First-principles data

According to PBEsol, Ti2N2O [Cmc21] (-2% biaxial strain in the (100) plane) has a conduction-band effective mass of 0.98 mₑ.
According to PBE, Co3S2Sn2 [R-3m, No. 166] (+1.5% biaxial strain in the (10-10) plane) has a unit-cell edge length c of 13.36 Å, a crystal density of 7.070 g cm⁻³, an average nearest-neighbour interatomic distance of 2.319 Å, a minimum first-shell distance around Sn of 2.681 Å, a longest center-to-vertex distance in the Sn coordination polyhedron of 2.942 Å and a strain along the (10-10) plane normal of -1.171 %. Experimentally, unstrained Co3S2Sn2 (rhombohedral, R-3m) has a density of 7.29 g/cm³ (123 K, calculated from X-ray cell). Experimentally, unstrained Co3S2Sn2 (shandite, R-3m) has c = 13.17 Å (hexagonal setting, powder XRD).
According to PBEsol, L10 AuCu [P4/mmm, No. 123] (-1% biaxial strain in the (001) plane) (remark: doubtful) has a Fermi-surface average of v_F of 10.04 10⁵ m/s and a ΔE vs. the undeformed cell of 1.389 meV/atom.
According to PBE+D3(BJ), CuH2InO2 [P-4m2, No. 115] (at 6 GPa) has a volume of 10.1 A^3/atom.
According to r2SCAN+rVV10, diamond cubic silicon (at 1.5 GPa) has a bulk modulus B of 106 GPa. When Si (diamond, Fd-3m) at ambient pressure is measured, the bulk modulus is 99 GPa.
At the PBEsol level, shandite-type Pb2Rh3S2 (-2% biaxial strain in the (0001) plane) shows a volume of 18.1 A^3/atom.
At the PBEsol level, theta-tantalum nitride (+0.5% biaxial strain in the (0001) plane) shows a volume of 10.7 A^3/atom. In the lab, unstrained TaN (P-6m2) shows a volume of 10.78 Å³/atom (diffraction).
According to PET-OMat-S (machine-learned potential), AgFe6Pt [P4/mmm, No. 123] (remark: doubtful: it relaxed to a cell whose proportions differ from the given one's by over 8%) has a formation energy of 0.12 eV per atom.
According to EAM (force field), Mg2AuCu3 [R-3m] (+0.75% biaxial strain in the (0001) plane) has a volume of 16.2 A^3/atom.
At the PBE level, FeSiY [P4/nmm, No. 129] shows a volume of 17.7 A^3/atom.
According to LDA, Co4GaMn2Si [R-3m, No. 166] has a density of states within about 0.2 eV of the Fermi energy of 0.397 states/eV per atom, a spin polarization near E_F of 86.02 % and a largest on-site spin moment of 3.023 Bohr magnetons.
At the PBEsol level, L10 FeNi shows a net magnetization of 1.57 Bohr magnetons per atom. Experimentally, Fe0.5Ni0.5 (alloy, Fm-3m) has a saturation moment per atom of 1.65 μB (magnetisation).
According to PBEsol, ordered Cd0.5Zn0.5S0.75Se0.25 [P3m1, No. 156] (-1.5% biaxial strain in the (0001) plane) has a ΔE vs. the undeformed cell of 3.811 meV/atom and an average in-plane stress (tensile positive) of -1.659 GPa.
According to PBEsol, NbFeSb [F-43m] (+3% uniaxial strain along [001]) has a ΔE vs. the undeformed cell of 13.01 meV/atom and an applied uniaxial stress (σ > 0 for tension) of 7.977 GPa.
At the MACE-MPA-0 (machine-learned potential) level, HfO6Pb2Ru [C2/m, No. 12] shows a formation energy of -1.92 eV per atom.
According to PBEsol, Pd5PbSi [R3m] has a volume of 16.7 A^3/atom.
At the LDA level, ordered CsTa0.5Nb0.5O3 [Pmm2, No. 25] (remark: doubtful: it includes the strain energy of another functional's geometry) shows a formation energy of -2.85 eV per atom.
At the r2SCAN+rVV10 level, Mo3O12Te [Pm, No. 6] shows a calculated minimum direct energy gap of 0.537 eV.
According to LDA, perovskite-type BInSc3 has a density of states within about 0.2 eV of the Fermi energy of 0.979 states/eV per atom, a shear modulus (VRH average) of 56.84 GPa, an aggregate Young's modulus Y (VRH) of 140.1 GPa, an elastic stiffness coefficient c11 of 167.6 GPa, an elastic stiffness coefficient c12 of 47.00 GPa and an elastic stiffness coefficient c44 of 54.65 GPa.
At the GW (G0W0 from PBE) level, cubic diamond (carbon) shows a calculated energy band gap of 5.48 eV. In the lab, it shows a band gap of 5.6 eV (diamond).
According to MACE-MPA-0 (machine-learned potential), CdCuO2 [R3m, No. 160] has a shear modulus (VRH average) of 17.94 GPa, an aggregate Young's modulus Y (VRH) of 50.77 GPa, an elastic stiffness coefficient c11 of 131.0 GPa, an elastic stiffness coefficient c12 of 85.42 GPa, an elastic stiffness coefficient c13 of 73.28 GPa and an elastic stiffness coefficient c33 of 175.9 GPa.
According to PET-OMat-S (machine-learned potential), NbOTe [Pmn21] has a lowest ω_opt(Γ) (< 0 if imaginary) of 68.93 cm^-1.
At the LDA level, ordered Si2.5Ge0.5C2 [R3m, No. 160] (remark: doubtful) shows a density of states within about 0.2 eV of the Fermi energy of 0.127 states/eV per atom.
According to PBEsol, CuZnS2 [P3m1] (+3% biaxial strain in the (0001) plane) has an a of 3.778 Å, a unit-cell edge length c of 6.045 Å, a crystal density of 4.290 g cm⁻³, an average nearest-neighbour interatomic distance of 2.288 Å, a minimum first-shell distance around Zn of 2.320 Å and a longest center-to-vertex distance in the Zn coordination polyhedron of 2.323 Å.